BEEF-vdW predicts that ordered Ti2CS0.5Se0.5(11-20) surface (space group P-6m2) (8.0 Å film) has a vacuum work function of 4.21 eV.
HSE06 gives HfTaGe (space group I4/mmm) a density of states N(E) averaged over approximately EF ± 0.4 eV of 0.338 states/eV per atom.
HSE06 gives HfTaFe4 (space group F-43m) a K0 of 155 GPa.
r2SCAN predicts that neutral Sc_Sn in Sc2SnAs (space group R-3m) (28-atom cell) has a density of states N(E) averaged over approximately EF ± 0.4 eV of 0.562 states/eV per atom.
AM05 gives Cl_Se (next to 4 Ca) in BaCa2MgSe4 (space group Cmcm) (1 in 16) (remark: doubtful: it includes the strain energy of another functional's geometry) a substitution energy of 0.19 eV.
r2SCAN gives neutral Sn_i in Ni7Sn8 (space group P2/m) (30-atom cell) a density of states N(E) averaged over approximately EF ± 0.4 eV of 0.355 states/eV per atom.
PET-OMat-S (machine-learned potential) predicts that Mg8Bi (space group I4/mmm) has a C44 of 16.33 GPa, a Poisson's ratio νH in the Hill approximation of 0.323, a longitudinal sound speed in the polycrystalline material of 4.420 km/s, a S-wave velocity of the polycrystalline material of 2.258 km/s and a Debye temperature from elastic wave velocities of 262.0 K.
r2SCAN predicts that a neutral Pd-on-Ir antisite in Y3Ir2Pd (space group Cmmm) (24-atom cell) has a density of states N(E) averaged over approximately EF ± 0.4 eV of 0.444 states/eV per atom.
HSE06+BSE predicts that BiInO3 (space group Pna21) has a median photon energy hν for optical transitions of 5.903 eV.
PET-MAD-S 1.6+D3(BJ) (machine-learned potential) gives SrAc2S2H4 (space group I4/mmm) a C44 of 38.93 GPa, a Poisson's ratio νH in the Hill approximation of 0.209, a longitudinal sound speed in the polycrystalline material of 4.425 km/s, a S-wave velocity of the polycrystalline material of 2.684 km/s and a Debye temperature from elastic wave velocities of 332.1 K.
r2SCAN-L gives MgGa6Al (space group P4/mmm) a density of states N(E) averaged over approximately EF ± 0.4 eV of 0.372 states/eV per atom.
HSE06 gives neutral V_Rb in Rb2HfClBr5 (space group I4mm) (36-atom cell) (remark: doubtful: the cell's symmetry or starting geometry may have kept it from a lower structure) a calculated HOMO-LUMO energy gap ΔEHL of 0.000 eV.
Experiment gives undoped K7TaAs4 (Pmn21) a band gap of 1.8 eV. PBE0 predicts that a neutral As vacancy (6-fold site) in K7TaAs4 (space group Pmn21) (24-atom cell) (remark: doubtful) has a calculated widest DOS gap near the Fermi level EF of 1.523 eV and a calculated HOMO-LUMO energy gap ΔEHL of 1.523 eV.
PBEsol gives Sm2BiO2(101) surface (space group I4/mmm) (3.8 Å film) a density of states N(E) averaged over approximately EF ± 0.2 eV of 3.425 states/eV per atom, a spin polarization near EF of 88.39 % and a largest atomic spin magnetic moment of 5.042 μ_B.
WC gives ordered FeSbSe0.5S0.5 (space group P-1) (remark: doubtful: it includes the strain energy of another functional's geometry) a formation enthalpy of -0.42 eV/atom.
r2SCAN gives Ta substituting for Mo (site 2 of 2) in MoN (space group P63/mmc) (1 in 16) a cell length a of 2.850 Å, a c-axis lattice parameter of 11.41 Å, an average distance from the impurity site to the 6 nearest atoms of 2.144 Å and a relative change in mean atomic volume of 0.497 %.